PBE+D3(BJ) gives rock-salt ScSe [Fm-3m] a calculated VBM–CBM gap of 0.00 eV.
PET-MAD-S 1.6 (machine-learned potential) gives Ta5TiC6 [C2/m] (+3% equibiaxial strain in (001), other strain components zero) an E_strain of 33.51 meV per atom and a mean in-plane stress (negative in compression) of 15.64 GPa.
DFT-PBEsol gives W3Re [P2/m] an electronic density of states near the Fermi level (within about 0.2 eV) of 0.715 states/eV per atom, an average band velocity magnitude at EF of 6.109 10⁵ m/s, a shear modulus (VRH average) of 154.1 GPa, a polycrystalline Young's modulus (Hill) of 401.4 GPa, a Voigt-Reuss-Hill Poisson ratio ν_VRH of 0.302 and a polycrystalline longitudinal sound velocity of 5.234 km/s.
DFT-PBEsol gives ordered In0.5Al0.5P0.5As0.5 [Pmm2] a lowest zone-center optical phonon frequency (negative if imaginary) of 75.78 1/cm.
PET-MAD-S 1.6 (machine-learned potential) gives TiMo2NbSi4 [Pmm2] a bulk elastic modulus of 167 GPa.
DFT-PBEsol gives CsAu3O2 [P-3m1] (remark: without LO-TO splitting) a highest Γ-point phonon frequency of 535 1/cm.
DFT-r2SCAN predicts that fcc Ni has an electronic density of states near the Fermi level (within about 0.2 eV) of 1.410 states/eV per atom, an average band velocity magnitude at EF of 3.240 10⁵ m/s, a spin polarisation in the vicinity of the Fermi level of -80.23 % and a maximum spin magnetic moment on a single atom of 0.803 Bohr magnetons. Experiment gives it an ordered moment of 0.62 μB (for Ni, neutron scattering).
GFN1-xTB (tight binding) predicts that TiO2 [P3121] ((0001) biaxial strain, ε = +1.2%) has a volume of 17.2 Å3/atom. Experiment gives unstrained TiO2 (P42/mnm) a volume of 10.41 Å³/atom (diffraction).